First-principles data

* C16H8N2 (space group No. 2): TPSS calculated minimum direct band gap 1.671 eV
* InScLa2O6 (space group No. 14): evGW0@r2SCAN calculated minimum direct band gap 5.732 eV
* SnTiSSe3 (space group No. 8): r²SCAN DOS within ~0.2 eV of EF 0.243 states/eV per atom
* Cr2Ca2O5 (space group No. 123), using the Ca2Ti2O5 cell parameters: HSE06 maximum site-projected spin moment 2.452 μB
* Y4P3Bi (space group No. 221): r²SCAN a 5.858 Å, theoretical density 5.431 g/cm3, average distance from each atom to its closest neighbor 2.929 Å, smallest first-neighbour distance of bismuth 2.929 Å, maximum distance from Bi to its first-shell neighbors 2.929 Å
* Zn3BeHg2Mg2S8 (space group No. 6): PET-OMAD-S (machine-learned potential) arithmetic mean of the Voigt and Reuss shear moduli 23.65 GPa, Hill-averaged Young's modulus 63.32 GPa, VRH Poisson's ratio 0.338, isotropic aggregate VP 4.607 km/s, polycrystalline shear wave velocity 2.277 km/s, elastic Debye temperature θD 277.0 K
* Ti4AgAl5 (space group P4/mmm), +0.8% uniaxial strain along [001]: LDA+SOC DOS within ~0.2 eV of EF 0.767 states/eV per atom
* W2V6Ti3Ta (space group No. 166), R-3m ordering, 50% unlike pairs: SevenNet-l3i5 (machine-learned potential) heat of formation -0.04 eV per atom
* ZnCd5S5Te (space group No. 156): r²SCAN (remark: without LO-TO splitting) highest phonon wavenumber at q = 0 (without LO–TO splitting) 322 1/cm
* Pt2Co9Fe (space group No. 156), (11-20) biaxial strain, ε = +1%: PBEsol+DMFT maximum long-time d-shell magnetic moment in the paramagnetic phase 2.113 μB, largest instantaneous d-electron local moment 2.549 μB
* Rb2MnBr4 (space group I4/mmm), on the lattice of Rb2MnCl4: PBEsol+DMFT calculated band-gap energy 3.60 eV
* Ni2Nb3 (space group No. 194): r²SCAN bulk modulus K 174 GPa
* Al3AgNiRh (space group No. 38): MACE-MPA-0 (machine-learned potential) heat of formation -0.56 eV per atom
* GaCd2AgS4 (space group No. 121): mBJ (remark: doubtful) direction-averaged hole mass mh (harmonic mean) 1.362 m0
* Ni2Ti2SiGe (space group No. 11), under an applied pressure of 8 GPa: GAM (remark: doubtful: the average over energy may be far from the value at the Fermi level itself, and can even change the other way) DOS within ~0.4 eV of EF 0.530 states/eV per atom
* LaZnGe (space group P63/mmc): HSE06 heat of formation -0.79 eV per atom
* HgNa4P2 (space group No. 166), uniaxial strain ε = +0.75% along [0001]: PET-OMat-S+D3(BJ) (machine-learned potential) cell volume per atom 25.2 Å³/atom; vs experiment: unstrained HgNa4P2 (R-3m): volume = 26.32 Å³/atom (diffraction)
* Mo3Ru3Ga2 (space group R3m): mBEEF DOS within ~0.2 eV of EF 0.293 states/eV per atom
* AgCa2LiP2 (space group No. 187): SOGGA11 direction-averaged hole mass mh (harmonic mean) 0.143 m0, arithmetic mean of the Voigt and Reuss shear moduli 33.93 GPa, Hill-averaged Young's modulus 83.43 GPa, elastic stiffness constant C11 118.1 GPa, elastic stiffness constant C12 45.45 GPa
* Bi2MgO6 (space group No. 113): PBEsol cell volume per atom 13.2 Å³/atom
* Co4Ir2MoTa (space group No. 65), uniaxial strain ε = +0.75% along [001]: PBEsol maximum distance from Co to its first-shell neighbors 2.627 Å, average transverse strain -0.245 %
* Zn6Cd3MgS10 (space group No. 6): r²SCAN heat of formation -0.96 eV per atom
* Zn2Mg2Se3Te (space group No. 156): PET-OMat-S (machine-learned potential) cell volume per atom 26.9 Å³/atom
* Ni8As2P (space group No. 12): r²SCAN DOS within ~0.4 eV of EF 0.541 states/eV per atom